DFT results

ScLiGeO₄ [P4₁22]
functional: DFT-r2SCAN
bulk modulus B: 140 GPa

ordered MgTe₀.₂₅Se₀.₇₅ [Pm3̄m]
functional: r²SCAN+rVV10
bulk modulus B: 63 GPa

sodium mercury tin fluoride Na₂HgSn₂F₁₂ [R3̄]
functional: r²SCAN+rVV10
bulk modulus B: 37 GPa

Na2Mo6Se3S3 [P-3]
functional: r²SCAN+rVV10
bulk modulus B: 48 GPa

Ca2HfO4 [P4122]
functional: DFT-r2SCAN
bulk modulus B: 121 GPa

GaSiAs [Pmn2₁]
functional: DFT-r2SCAN
bulk modulus B: 79 GPa

KH₂S₃ [P1]
functional: r²SCAN+rVV10
bulk modulus B: 12 GPa

GeSi₄As [I4₁/a]
functional: r²SCAN+D4
bulk modulus B: 79 GPa

rubidium molybdenum oxide RbMo₅O₈ [C2/m]
functional: r²SCAN+U
bulk modulus B: 88 GPa

Ti₂BC [C2/m]
functional: DFT-r2SCAN
bulk modulus B: 207 GPa

tantalum silver aluminum carbide Ta₂Ag₂Al₂C [R3̄m]
functional: DFT-r2SCAN
bulk modulus B: 140 GPa

UCoSrBaO₆ [P2₁]
functional: r²SCAN+U
bulk modulus B: 122 GPa

Ag-Au-In compound Ag₇Au₁₁In₂ [R3̄m]
functional: DFT-r2SCAN
bulk modulus B: 125 GPa

Na3Cd2SbO6 [Fddd]
functional: DFT-r2SCAN
bulk modulus B: 98 GPa

scandium thorium nitride Sc₉ThN₁₀ [Cmmm]
functional: DFT-r2SCAN
bulk modulus B: 198 GPa

Mg3GeS4 [Cmmm]
functional: r²SCAN+rVV10
bulk modulus B: 78 GPa

calcium tantalum nitride CaTaN₂ [R3̄m]
functional: DFT-r2SCAN
bulk modulus B: 215 GPa

niobium gold carbide Nb₂AuC [P6₃/mmc]
functional: DFT-r2SCAN
bulk modulus B: 204 GPa

Ti2C [I41/amd]
functional: DFT-r2SCAN
bulk modulus B: 169 GPa

pyrite-type PtSb2 [Pa-3]
functional: r²SCAN+rVV10
bulk modulus B: 123 GPa

iron aluminum boride Fe₂AlB₂ [P2/m]
functional: DFT-r2SCAN
bulk modulus B: 249 GPa
measured: Fe2AlB2 (Cmmm): bulk modulus 162.4 GPa (298 K, mechanical resonance)

Hf-Zn-Ga-Al compound HfZnGaAl [Pmmm]
functional: DFT-r2SCAN
bulk modulus B: 118 GPa

CaMg7B16 [P6/mmm]
functional: DFT-r2SCAN
bulk modulus B: 148 GPa

lithium hafnium nitride Li₁₅Hf₈N₁₆ [P3m1]
functional: DFT-r2SCAN
bulk modulus B: 146 GPa

Ba4Mn4MoO3(PO4)(P2O7)3 [P1]
functional: r²SCAN+U
bulk modulus B: 59 GPa

nickel platinum aluminum silicide Ni₂PtAl₂Si [P3̄m1]
functional: DFT-r2SCAN
bulk modulus B: 179 GPa

molybdenum nickel boride Mo₃Ni₂₀B₆ [Imm2]
functional: DFT-r2SCAN
bulk modulus B: 262 GPa

Mg-Rh-Pd-Bi compound Mg₅RhPd₅Bi [P4/nmm]
functional: DFT-r2SCAN
bulk modulus B: 107 GPa

W3B2C2 [P63/mmc]
functional: DFT-r2SCAN
bulk modulus B: 371 GPa

Al₈Pd₃₁IrLa₄Ca₄ [Pmmm]
functional: DFT-r2SCAN
bulk modulus B: 124 GPa

lithium molybdenum oxide LiMoO₃ [R3c]
functional: DFT-r2SCAN
bulk modulus B: 142 GPa

In8Ga6O21 [P63/m]
functional: DFT-r2SCAN
bulk modulus B: 193 GPa